Calculated properties

Co2TeO3Cl2 in P21/m, sheet, 1 layer
functional: HSE06
valence band maximum below the vacuum level: 8.02 eV

Cu2MoSe4 in P-42m, sheet, 2 layers
functional: rev-vdW-DF2
valence band maximum below the vacuum level: 5.36 eV

4H-AgI, 2D sheet, N = 3 layers
functional: HISS
valence band maximum below the vacuum level: 6.71 eV

AcOH in R-3m, (10-10) surface, 4.8 Å film
functional: BEEF-vdW
valence band maximum below the vacuum level: 4.00 eV

NaRuBi2O6 in P21/c, (001) surface, 8.0 Å film
functional: HISS
remark: not the ground state; doubtful: this k-mesh is coarse for a metal
valence band maximum below the vacuum level: 5.73 eV

Cu2SiTe3(010) surface in Cc, thickness t = 18.7 Å
functional: HSE06
valence band maximum below the vacuum level: 5.30 eV

AcOBr(100) surface in P4/nmm, thickness t = 6.4 Å
functional: PBEsol
valence band maximum below the vacuum level: 5.08 eV

WTiO4(110) surface in Pmc21, thickness t = 7.2 Å
functional: HSE12s+SOC
remark: doubtful: this k-mesh is coarse for a metal
valence band maximum below the vacuum level: 4.99 eV

CaAl2Se4, thin film exposing the (100) face, approximately 7 Å thick, indexed in the ordered unit cell, with Te on the outermost Se sites
functional: HSE06
valence band maximum below the vacuum level: 6.44 eV

BaScAuTe3 in P21/m, (110) surface, 11.5 Å film
functional: mBEEF
valence band maximum below the vacuum level: 4.59 eV

HgP2(100) surface in Pna21, thickness t = 4.9 Å
functional: HISS
valence band maximum below the vacuum level: 5.35 eV

K2CuCoH6(11-20) surface in P-3m1, thickness t = 5.6 Å
functional: HSE06
valence band maximum below the vacuum level: 3.76 eV

CaZrNi2Sb2 in R3m, (11-20) surface, 8.7 Å film
functional: HSE06
valence band maximum below the vacuum level: 3.95 eV

Po2Bi2S in R-3m, sheet, 2 layers
functional: HSE06+D3
valence band maximum below the vacuum level: 5.07 eV

Mg2Cd2S3Se(010) surface in Cm, thickness t = 8.2 Å
functional: LDA
valence band maximum below the vacuum level: 6.21 eV

MgPbSe2(11-20) surface in R3m, thickness t = 6.0 Å
functional: HSE06
valence band maximum below the vacuum level: 5.44 eV

YNbO4 in P2/c, (010) surface, 16.2 Å film
functional: r2SCAN
valence band maximum below the vacuum level: 7.34 eV

Sc2GeTe4(001) surface in P-1, thickness t = 12.8 Å
functional: r2SCAN
valence band maximum below the vacuum level: 5.05 eV

Mn2HfWO8(010) surface in Cmmm, thickness t = 7.0 Å
functional: HSE06
remark: not the ground state
valence band maximum below the vacuum level: 7.91 eV

ZrSe2 in P-6m2, 2D sheet, 1-layer-thick film
functional: rev-vdW-DF2
valence band maximum below the vacuum level: 6.49 eV
experiment: ZrSe2 (P-3m1): ionisation energy = 6.12 eV (single crystal, (001) face, photoemission)

BaMgS2(100) surface in Pmmn, thickness t = 12.5 Å
functional: HISS
valence band maximum below the vacuum level: 5.66 eV

YInSe3(11-20) surface in R3c, thickness t = 3.5 Å
functional: PBEsol
valence band maximum below the vacuum level: 4.63 eV

AgF2H in R-3m, (11-20) surface, 3.7 Å film
functional: r2SCAN
valence band maximum below the vacuum level: 6.60 eV

WMoS2Se2 in C2/m, 2D sheet, 1-layer-thick film
functional: rVV10
remark: doubtful
valence band maximum below the vacuum level: 5.30 eV

RbNaO(100) surface in P4/nmm, thickness t = 4.0 Å
functional: WC
valence band maximum below the vacuum level: 2.02 eV

SnZrS3(010) surface in Pnma, thickness t = 3.7 Å
functional: PBEsol
valence band maximum below the vacuum level: 6.26 eV

KMgSbCl6(11-20) surface in P312, thickness t = 10.0 Å
functional: HISS
valence band maximum below the vacuum level: 7.94 eV

MgCd4O5, thin film exposing the (001) face, around 9 angstroms thick, outermost cadmium swapped out for zinc
functional: HSE06
valence band maximum below the vacuum level: 6.43 eV

Ca2MnI6, 2D sheet
functional: r²SCAN+rVV10
valence band maximum below the vacuum level: 6.49 eV

MgCuAs(11-20) surface in P3m1, thickness t = 4.1 Å
functional: r2SCAN
valence band maximum below the vacuum level: 4.78 eV

Pb3Sn2Se4Te(11-20) surface in R3m, thickness t = 6.5 Å
functional: r²SCAN+rVV10
valence band maximum below the vacuum level: 4.62 eV

SrV3O8(100) surface in C2/m, thickness t = 12.9 Å
functional: HSE06
valence band maximum below the vacuum level: 6.39 eV